Computed values

Hf2WAg (space group P4/mmm) by PET-MAD-S 1.6 (machine-learned potential) => lowest Γ-point phonon frequency excluding acoustic modes (imaginary reported as negative) 91.49 cm⁻¹
InGa2Al3P6 (space group P3m1) by GGA-PBEsol => harmonic mean of the directional hole effective masses 0.363 mₑ, Hill-averaged shear modulus G_H 43.35 GPa, Hill Young's modulus E_H 110.6 GPa, single-crystal elastic constant C11 144.7 GPa, single-crystal elastic constant C12 55.52 GPa
SrAuP (space group P-6m2) by PET-OMAD-S (machine-learned potential) => single-crystal elastic constant C44 30.14 GPa, polycrystalline Poisson's ratio ν (Hill average) 0.271, isotropic aggregate V_P 3.876 km s⁻¹, transverse sound velocity v_t of the polycrystalline aggregate 2.172 km s⁻¹, Debye temperature Θ_D from the average sound velocity 254.7 K
Ca2Cu4Te3Se (space group Cm), at 6 GPa by GGA-PBEsol => lowest Γ-point phonon frequency excluding acoustic modes (imaginary reported as negative) 37.84 cm⁻¹
RbMg3ZnPAs2 (space group Pmm2) by GGA-PBEsol => Hill-averaged shear modulus G_H 12.66 GPa, Hill Young's modulus E_H 33.43 GPa, isotropic aggregate V_P 3.682 km s⁻¹
Mg6NiPtPd4 (space group I4/mmm) by r²SCAN+rVV10 => formation energy per atom -0.6 eV per atom
Ca3GeN3 (space group R-3) by r2SCAN meta-GGA (remark: without LO-TO splitting) => ω_max(Γ) 653 cm⁻¹
MgHgS2 (space group P-4m2) by PET-OMAD-S (machine-learned potential) => bulk modulus B 57 GPa
Z phase (TaCrN) by GGA-PBEsol => electronic DOS in a window of about ±0.2 eV centered on the Fermi energy 0.354 states/eV per atom, Hill-averaged shear modulus G_H 187.3 GPa, Hill Young's modulus E_H 471.2 GPa, single-crystal elastic constant C11 610.2 GPa, single-crystal elastic constant C12 281.4 GPa, single-crystal elastic constant C13 151.4 GPa
Al5P2As2Sb (space group Imm2) by DFT-LDA => electron band mass 0.35 mₑ
hawleyite (CdS) by GW (G₀W₀@HSE06) => theoretical E_g^dir 2.495 eV; vs measured: band gap = 2.42 eV (sphalerite, 298 K)
TaRh2 (space group Cmcm), -2.4% biaxial strain in the (010) plane by DFT-LDA => electronic DOS in a window of about ±0.2 eV centered on the Fermi energy 0.673 states/eV per atom, strain energy per atom 22.48 meV atom⁻¹, average of the two in-plane principal stresses (tension taken as positive) -10.56 GPa
Sr2RhGa (space group R3m) by GGA-PBEsol => electronic DOS in a window of about ±0.2 eV centered on the Fermi energy 0.748 states/eV per atom, Hill-averaged shear modulus G_H 8.46 GPa, Hill Young's modulus E_H 23.02 GPa, single-crystal elastic constant C11 62.46 GPa, single-crystal elastic constant C12 41.31 GPa, single-crystal elastic constant C13 11.66 GPa
TiRh5 (space group Cmmm), at 15 GPa by HSE06 hybrid DFT (remark: without LO-TO splitting) => ω_max(Γ) 299 cm⁻¹
ScGeSbSe4 (space group R3m) by DFT-LDA (remark: without LO-TO splitting) => ω_max(Γ) 277 cm⁻¹
BaSr3Ni4Si4 (space group I4mm) by HSEsol => theoretical bandgap 0.0 eV
GaAl2N3 (space group Immm), -0.75% biaxial strain in the (010) plane by DFT-LDA => theoretical bandgap 2.6 eV; vs measured: GaAl2N3 (alloy, P63mc): band gap = 4.87 eV (film, optical transmittance and reflectance)
Ba2Mn4Pb3Ge (space group Amm2) by MACE-MPA-0 (machine-learned potential) (remark: not the ground state) => Hill-averaged shear modulus G_H 20.16 GPa, Hill Young's modulus E_H 51.95 GPa, maximum phonon frequency at Γ (simulation cell) 207.8 cm⁻¹, polycrystalline Poisson's ratio ν (Hill average) 0.289, isotropic aggregate V_P 3.009 km s⁻¹, transverse sound velocity v_t of the polycrystalline aggregate 1.640 km s⁻¹
Sr2LaNbO6 (space group C2/m) by GAM (remark: doubtful) => electron band mass 1.28 mₑ
Ti4CuZn (space group P4/mmm) by MACE-MPA-0 (machine-learned potential) => formation energy per atom -0.1 eV per atom
rock-salt InN, +2.25% shear strain between [110] and [001] by GGA-PBEsol => electronic DOS in a window of about ±0.2 eV centered on the Fermi energy 0.016 states/eV per atom, strain energy per atom 2.462 meV atom⁻¹, shear stress σ_s 2.810 GPa
W2AlC (space group P63/mmc) by r2SCAN meta-GGA => lowest Γ-point phonon frequency excluding acoustic modes (imaginary reported as negative) 55.50 cm⁻¹
TaMoVCrC2 (space group P4mm), -2% uniaxial strain along [110] by r2SCAN meta-GGA => mean lateral strain ε_lat 0.384 %
VHgBr4 (space group C2/m) by HSE06+D3(BJ) (remark: not the ground state) => lowest Γ-point phonon frequency excluding acoustic modes (imaginary reported as negative) 47.08 cm⁻¹
YHBr2 (space group P63/mmc), -2.4% biaxial strain in the (0001) plane by r²SCAN+D3(BJ) => mean atomic volume 21 Å³ per atom
KRbI2BrCl (space group P1) by PET-MAD-S 1.6 (machine-learned potential) => Hill-averaged shear modulus G_H 4.39 GPa, Hill Young's modulus E_H 11.64 GPa, maximum phonon frequency at Γ (simulation cell) 183.3 cm⁻¹, polycrystalline Poisson's ratio ν (Hill average) 0.326, isotropic aggregate V_P 2.270 km s⁻¹, transverse sound velocity v_t of the polycrystalline aggregate 1.154 km s⁻¹
ZrSeTe (space group C2/m), +1.6% uniaxial strain along [100], other dimensions held by HSE06 hybrid DFT (remark: doubtful) => theoretical bandgap 0.3 eV
A15 Nb3Sn by DFT-LDA => mean atomic volume 18 Å³ per atom; vs measured: volume = 18.64 Å³/atom (diffraction)
Y3PdCd2 (space group P4/mmm) by PET-OMat-S (machine-learned potential) => bulk modulus B 65 GPa
CaAu2SiSTe3 (space group Cm) by HSE06 hybrid DFT (remark: doubtful) => harmonic mean of the directional hole effective masses 0.428 mₑ
InAu2Sb (space group Pm) by r2SCAN meta-GGA => mean atomic volume 22 Å³ per atom
CsRbLi2S2 (space group P4mm) by r2SCAN meta-GGA (remark: doubtful) => electron band mass 0.52 mₑ